DFT results

FeSc2Si2 [Immm] by DFT (PBEsol) -> ΔHf -0.80 eV per atom
Sn2GeTeSe3 [P1], P1 order with 46% unlike pairs by r2SCAN+SOC (remark: doubtful: it includes the strain energy of another functional's geometry) -> energy relative to the Cm ordering -10.17 meV per atom
triclinic C7H3ClN2O2 [No. 2], P = 3 GPa by HSE06+D3(BJ) (remark: doubtful) -> mh* (harmonic average over directions) 2.960 mₑ
InAl3P3Sb [Pmm2] by HSE06@PBE -> calculated minimum direct band gap 1.570 eV
In2Pt [I4/mcm], on the lattice of In2Cu by DFT (PBEsol) -> DOS near EF (about ±0.4 eV) 0.358 states/eV per atom
trigonal Fe2MgO9Sr3 [No. 156] by AM05 -> max. atomic spin moment ms 2.199 Bohr magnetons
InB3N3P [Amm2], at 4 GPa by hybrid DFT (HSE06) -> calculated Eg 0.00 eV
orthorhombic AgAu7CuSn3 [No. 44], -1.2% axial strain in the [010] direction by DFT (PBEsol) -> DOS near EF (about ±0.4 eV) 0.312 states/eV per atom, strain energy Es 0.469 meV per atom, tension-positive uniaxial stress -0.677 GPa
rhombohedral GaMg2O6Pd [No. 146] by SevenNet-l3i5 (machine-learned potential) -> polycrystalline shear modulus in the Voigt-Reuss-Hill approximation 50.23 GPa, Young's modulus (Voigt–Reuss–Hill average) 136.5 GPa, stiffness matrix element C11 242.1 GPa, stiffness matrix element C12 137.7 GPa, stiffness matrix element C13 118.6 GPa, stiffness matrix element C33 217.5 GPa
tetragonal CdMnZn2 [No. 139] by DFT (PBEsol) -> DOS near EF (about ±0.4 eV) 0.470 states/eV per atom, max. atomic spin moment ms 3.391 Bohr magnetons, E_MCA (positive: easy axis, negative: easy plane) -0.018 meV per atom, MAE density (easy axis if positive) -0.189 MJ/m³, atomic orbital magnetic moment (most magnetic element) 0.015 Bohr magnetons, polycrystalline shear modulus in the Voigt-Reuss-Hill approximation 35.64 GPa
LaBi [Fm-3m] by DFT (r2SCAN) -> DOS near EF (about ±0.4 eV) 0.126 states/eV per atom
orthorhombic LaOS [No. 64], under biaxial strain of -2.4% in the (010) plane by DFT (r2SCAN) -> cell parameter a 12.94 angstrom, unit-cell edge length b 6.052 angstrom, unit cell dimension c 5.797 angstrom, volumetric mass density 5.473 g/cm³, mean distance to the closest neighbouring atom 2.273 angstrom, minimum first-shell coordination distance d_min of S 2.083 angstrom; vs experiment: LaOS (Cmce): a = 13.215, b = 5.943, c = 5.938 Å (diffraction, on the paper's own axes)
Y2CoMnCSi2 [Cm] by DFT (PBEsol) -> cell volume per atom 15.1 A^3/atom
orthorhombic Br3CaIn [No. 62] by DFT (r2SCAN) -> cell volume per atom 33.7 A^3/atom
tetragonal MoRu2Ti [No. 123], under biaxial strain of +1.6% in the (100) plane by WC -> cell volume per atom 14.6 A^3/atom
tetragonal B2FeW2 [No. 127], +0.5% axial strain in the [001] direction by TPSS -> cell volume per atom 10.5 A^3/atom